DFT results

Q: What does evGW0@r2SCAN give for CaZn$_{3}$Se$_{3}$Te (space group R3m)?
A: The computed smallest direct gap is 2.181 eV.

Task: estimate the DD-r2SCANH result for C6N6S3 (space group P21).
Answer: computed smallest direct gap 3.206 eV

Q: What does PBEsol0 give for RuO$_{4}$ (space group C2/c)?
A: The computed smallest direct gap is 4.292 eV and the median of the energy distribution of optical transitions is 7.149 eV.

Q: What does HSE06 hybrid DFT give for Cu$_{2}$SO$_{3}$ (space group P2$_{1}$/c) (+1.6% biaxial strain in the (010) plane)?
A: The computed smallest direct gap is 3.536 eV and the median of the energy distribution of optical transitions is 8.540 eV.

Task: estimate the B3PW91 result for Na$_{2}$CdSTe (space group P3m1).
Answer: computed smallest direct gap 2.515 eV

Task: estimate the RS-DDH result for SnGe2O6 (space group P-31m).
Answer: computed smallest direct gap 3.900 eV

In the lab, LaSF (P4/nmm) shows a band gap of 2.71 eV (powder, diffuse reflectance).
Task: estimate the HSE06 hybrid DFT result for LaSF (space group P63/mmc).
Answer: computed smallest direct gap 2.844 eV

Task: estimate the r2SCAN+rVV10 result for SnY4S7 (space group P-3m1) (at 1 GPa).
Answer: computed smallest direct gap 1.719 eV

Task: estimate the r2SCAN0 result for C$_{8}$H$_{6}$BrN$_{3}$O$_{2}$ (space group P$\bar{1}$) (at 2 GPa).
Answer: computed smallest direct gap 4.789 eV

Task: estimate the HSEsol result for ordered Si$_{1.5}$Ge$_{0.5}$C (space group Cmc2$_{1}$).
Answer: computed smallest direct gap 2.079 eV

Task: estimate the HSE12s result for PbCdSn$_{2}$SeS$_{3}$ (space group Cm).
Answer: computed smallest direct gap 0.976 eV

In experiments on unstrained LiNbO3 (R3c), the smallest direct gap is 4.12 eV (optical absorption).
Task: estimate the TASK result for ilmenite-type LiNbO$_{3}$ (space group R$\bar{3}$) (+3.6% shear strain between [1-100] and [0001]).
Answer: computed smallest direct gap 5.013 eV

Task: estimate the LAK result for Tl2TaSCl5 (space group I4mm).
Answer: computed smallest direct gap 2.885 eV

Q: What does r2SCAN meta-GGA give for AgAu$_{3}$Hg$_{4}$S$_{4}$ (space group P$\bar{1}$) (-1.5% biaxial strain in the (100) plane)?
A: The computed smallest direct gap is 1.038 eV.

Task: estimate the HSE06 hybrid DFT result for Li$_{3}$BiO$_{4}$ (space group I$\bar{4}$2m).
Answer: computed smallest direct gap 3.122 eV and reciprocal of the direction-averaged inverse hole effective mass 1.192 m₀

Task: estimate the DFT-LDA result for Rb$_{2}$GeSb$_{2}$ (space group Ibam) (on the lattice of Rb2SnSb2).
Answer: computed smallest direct gap 0.411 eV